Within DFT-LDA, ordered Sr<sub>0.5</sub>Ca<sub>0.5</sub>Zr<sub>0.5</sub>Ti<sub>0.5</sub>O<sub>3</sub> (No. 112) (+2% uniaxial strain along [001], other dimensions held) is found to have a hole conductivity effective mass (directional harmonic mean) of 1.077 mₑ, a total energy per atom referenced to zero strain of 5.699 meV per atom and a σ<sub>uniaxial</sub> (tensile > 0) of 7.251 GPa.
Ag2S (Fm-3m) was studied in WC, where its calculated VBM–CBM gap equals 0.00 eV. Experiment gives Ag2S (P21/c) a band gap of 1.14 eV.
Ta<sub>6</sub>PbSn (No. 200) was studied in SCAN (remark: doubtful: it includes the strain energy of another functional's geometry), where its formation enthalpy equals 0.07 eV atom⁻¹.
Within GFN1-xTB (tight binding), rock-salt PbSe (Fm-3m) (+1% biaxial strain in the (111) plane) is found to have a total energy per atom referenced to zero strain of 1.413 meV per atom and a mean in-plane stress (negative in compression) of 0.880 GPa.
Within GFN1-xTB (tight binding), SnPbSi6 (R3m) is found to have a bulk elastic modulus of 46 GPa.
ordered In<sub>0.25</sub>Ga<sub>0.25</sub>Al<sub>0.5</sub>Sb (No. 1) (P1 order with 54% unlike pairs) was studied in r²SCAN, where its electron band mass equals 0.07 mₑ.
Na3PS4 (I-43m) (+4.5% uniaxial strain along [111]) was studied in GGA-PBEsol, where its volume per atom equals 20.8 Å^3/atom. Measurements on unstrained Na3PS4 (P-421c) find a volume of 21.44 Å³/atom (300 K, diffraction).
Within PBE+D3(BJ), LiHTe (Pmc21) is found to have a hole conductivity effective mass (directional harmonic mean) of 0.573 mₑ.
Fe<sub>2</sub>PtNi (No. 47) (-1.2% uniaxial strain along [010]) was studied in GGA-PBEsol, where its mean density of states in a window of roughly ±0.2 eV centred on E<sub>F</sub> equals 0.644 states/eV per atom, its avg. Fermi velocity v<sub>F</sub> equals 3.988 10⁵ m/s, its spin polarisation near the Fermi level equals -40.95 %, its maximum local spin moment equals 2.665 μ_B, its total energy per atom referenced to zero strain equals 1.157 meV per atom and its σ<sub>uniaxial</sub> (tensile > 0) equals -2.414 GPa.
SnGeSi2O8 (Pm) was studied in rigid-ion Morse (force field), where its volume per atom equals 9.5 Å^3/atom.
Ru<sub>4</sub>CoNiAl<sub>6</sub> (No. 65) (+2% biaxial strain in the (001) plane) was studied in MACE-MPA-0 (machine-learned potential), where its total energy per atom referenced to zero strain equals 11.01 meV per atom and its mean in-plane stress (negative in compression) equals 6.593 GPa.
Ge<sub>2</sub>Si (No. 119) (-2% biaxial strain in the (110) plane) was studied in PBE0@PBE, where its calculated direct gap E<sub>g</sub>,dir equals 1.353 eV.